First-principles data

fcc Co by DFT (PBEsol) → V/N 10.5 Å3/atom; vs lab value: volume = 11.13 Å³/atom (291 K, diffraction)
Na4TaNb3O12 (Im-3m) by DFT-LDA → V/N 12.0 Å3/atom
ordered CaInSb<sub>0.75</sub>As<sub>0.25</sub> (R3m, no. 160) by DFT (PBEsol) → V/N 29.6 Å3/atom
Lu<sub>2</sub>SO<sub>2</sub> (Ima2, no. 46) by DFT (PBEsol) → V/N 16.0 Å3/atom
GaInO3 (R-3) by DFT (PBEsol) → V/N 11.2 Å3/atom; vs lab value: GaInO3 (P63/mmc): volume = 11.42 Å³/atom (diffraction)
Ru<sub>2</sub>Co<sub>3</sub>Si<sub>5</sub> (P4/mmm, no. 123) by SevenNet-0 (machine-learned potential) → V/N 11.7 Å3/atom
Al2InGaTe3Se (Immm) by WC → V/N 25.1 Å3/atom
ordered Sc<sub>0.5</sub>In<sub>0.25</sub>Al<sub>0.25</sub>N (Pmm2, no. 25) by MACE-MPA-0 (machine-learned potential) → V/N 11.1 Å3/atom
MgReN<sub>2</sub> (P6<sub>3</sub>/mmc, no. 194) by DFT (PBEsol) → V/N 9.7 Å3/atom
Zr<sub>3</sub>Al (P6<sub>3</sub>/mmc, no. 194) by PET-OMAD-S (machine-learned potential) → V/N 20.4 Å3/atom; vs lab value: Zr3Al (Pm-3m): volume = 21.18 Å³/atom (diffraction)
Hf<sub>3</sub>W<sub>3</sub>Bi<sub>2</sub> (R32, no. 155) by DFT (PBE) → V/N 19.9 Å3/atom
TaPtAl<sub>2</sub> (Pmc2<sub>1</sub>, no. 26) by DFT (PBEsol) → V/N 15.6 Å3/atom
ordered CdS<sub>0.75</sub>Te<sub>0.25</sub> (Pmm2, no. 25) by PET-OMat-S (machine-learned potential) → V/N 28.4 Å3/atom
ordered Sn<sub>0.5</sub>Si<sub>0.5</sub>O<sub>2</sub> (Pmn2<sub>1</sub>, no. 31) by r2SCAN meta-GGA → V/N 9.9 Å3/atom
Ti<sub>2</sub>TaWCo<sub>8</sub> (P3m1, no. 156) by EAM (force field) → V/N 13.0 Å3/atom
ordered Ga<sub>0.5</sub>Al<sub>0.5</sub>As (P3m1, no. 156) by SevenNet-0 (machine-learned potential) → V/N 23.7 Å3/atom